First-principles data

zinc-blende ZnSe [F-43m], +2% biaxial strain in the (001) plane by DFT-PBE -> volume 24 Å³ per atom; vs expt.: unstrained ZnSe (F-43m): volume 22.55 Å³/atom (diffraction)
tungsten mononitride (WN) [P63/mmc, no. 194] by PET-OMAD-S (machine-learned potential) -> volume 10 Å³ per atom; vs expt.: WN (P-6m2): volume 10.23 Å³/atom (diffraction)